Simulation summary

PBEsol+SOC run on tetragonal Br5Rb2V (space group I4mm, No. 107) finished: largest single-site spin moment (m_max) = 1.886 μB, maximum absolute m_orb over all atomic sites = 0.180 μB
r²SCAN run on trigonal Re2SSeTe2 (space group P3m1, No. 156) (remark: doubtful: it includes the strain energy of another functional's geometry) finished: formation enthalpy = 0.01 eV/atom
r2SCAN+D3(BJ) run on cubic B12U (space group Fm-3m, No. 225) finished: mean atomic volume = 7.8 Å3/atom [experiment: volume 8.01 Å³/atom (diffraction)]
AM05+U run on rhombohedral CaLaPTe (space group R3m, No. 160) finished: mean atomic volume = 29.1 Å3/atom
OFR2 run on tetragonal Ge2MnRuSc (space group I-4m2, No. 119) finished: DOS near EF (about ±0.2 eV) = 0.342 states/eV per atom, spin polarization near the Fermi level = 30.55 %, largest single-site spin moment (m_max) = 2.880 μB
MACE-MPA-0 (machine-learned potential) run on tetragonal Ir3V2Zn (space group P4/mmm, No. 123) finished: mean atomic volume = 14.0 Å3/atom
GFN1-xTB (tight binding) run on monoclinic Mo2S3 (space group P21/m, No. 11) (remark: doubtful: it relaxed to a cell whose proportions differ from the given one's by over 8%) finished: mean atomic volume = 18.7 Å3/atom [experiment: volume 16.48 Å³/atom (diffraction)]
r2SCAN+rVV10 run on monoclinic Br8HfSn2 (space group C2/m, No. 12) finished: calculated minimum vertical band gap = 2.651 eV
EAM (force field) run on tetragonal Mo3Ta4 (space group I4mm, No. 107) finished: incompressibility = 216 GPa
r²SCAN run on orthorhombic MoS8V2 (space group Cmm2, No. 35) finished: DOS near EF (about ±0.4 eV) = 0.325 states/eV per atom
GGA-PBEsol run on hexagonal Ge2SiTi6 (space group P-62m, No. 189) finished: calculated Eg = 0.00 eV
MACE-MPA-0 (machine-learned potential) run on Sc8ZrN6 (space group R-3) finished: mean atomic volume = 14.3 Å3/atom